At the AM05 level, WTaRuNi (space group Pmmm, No. 47) shows an atomic volume of 14.0 Å^3/atom.
According to r²SCAN, Al₂Ir (space group Pmmm, No. 47) has an atomic volume of 14.2 Å^3/atom.
According to r²SCAN, NbVAl (space group Imma, No. 74) has an atomic volume of 15.6 Å^3/atom.
At the r²SCAN level, Bi₂O₂S (space group P3̄m1, No. 164) shows an atomic volume of 18.5 Å^3/atom.
At the r²SCAN level, tetragonal SiS2 (space group I-42d) (+0.8% biaxial strain in the (100) plane) shows an atomic volume of 22.5 Å^3/atom. In experiments on unstrained SiS2 (I-42d), the volume is 21.34 Å³/atom (diffraction).
At the HSE level, CaScCu₂Sn₂ (space group P3̄m1, No. 164) shows an atomic volume of 21.5 Å^3/atom.
According to r2SCAN+D3(BJ)-ATM, MgY₂ZrN₄ (space group I4̄2m, No. 121) has an atomic volume of 16.2 Å^3/atom.
At the GGA-PBEsol level, La₂Ag₂SiSn (space group P3m1, No. 156) shows an atomic volume of 24.1 Å^3/atom.
According to MACE-MPA-0 (machine-learned potential), Ba2Co3S5 (space group Cmmm) (remark: not the ground state; doubtful: it relaxed to a cell whose proportions differ from the given one's by over 8%) has an atomic volume of 23.3 Å^3/atom.
According to optB88-vdW, TaGeSi (space group C2/c) has an atomic volume of 16.0 Å^3/atom.
According to r²SCAN, antiperovskite Sc3InN (space group Pm-3m) (-2.4% uniaxial strain along [110]) has an atomic volume of 17.4 Å^3/atom. In the lab, unstrained Sc3InN (Pm-3m) shows a volume of 17.60 Å³/atom (diffraction).
According to r²SCAN, Ti₂RhPtGe₂ (space group P6̄m2, No. 187) has an atomic volume of 15.0 Å^3/atom.
At the optB88-vdW level, ZrTa₃Al₂C₂ (space group P3m1, No. 156) shows an atomic volume of 15.0 Å^3/atom.
According to vdW-DF-cx, MgCdSSe (space group Pmm2, No. 25) (pressurized to 0.5 GPa) has an atomic volume of 25.8 Å^3/atom.
According to r²SCAN, Be₂Mg₂SeTe₃ (space group R3m, No. 160) has an atomic volume of 26.2 Å^3/atom.
At the PET-OMat-S (machine-learned potential) level, BeAg₂SnSe₄ (space group I4̄2m, No. 121) shows an atomic volume of 25.1 Å^3/atom.
According to MACE-MPA-0 (machine-learned potential), Y₆BiO₁₂ (space group R3̄, No. 148) has an atomic volume of 14.4 Å^3/atom.
At the HSE level, RhScAl₂S₆ (space group R3̄, No. 148) shows an atomic volume of 18.5 Å^3/atom.
At the r²SCAN level, ScSbO₄ (space group Cmmm, No. 65) shows an atomic volume of 11.9 Å^3/atom.
According to r²SCAN, VWCo₂Sb₂ (space group P4̄m2, No. 115) has an atomic volume of 16.8 Å^3/atom.
According to GGA-PBEsol, YPd2Ge2 (space group I4/mmm) has an atomic volume of 17.8 Å^3/atom.
According to HSE12, Hf₂ZrN₂ (space group R3̄m, No. 166) has an atomic volume of 14.0 Å^3/atom.
At the MACE-MPA-0 (machine-learned potential) level, GaSnSb (space group P-3m1) (+1.5% uniaxial strain along [1-100]) shows an atomic volume of 32.4 Å^3/atom.
At the r²SCAN level, Mg₃AlGaSe₆ (space group R3m, No. 160) shows an atomic volume of 24.5 Å^3/atom.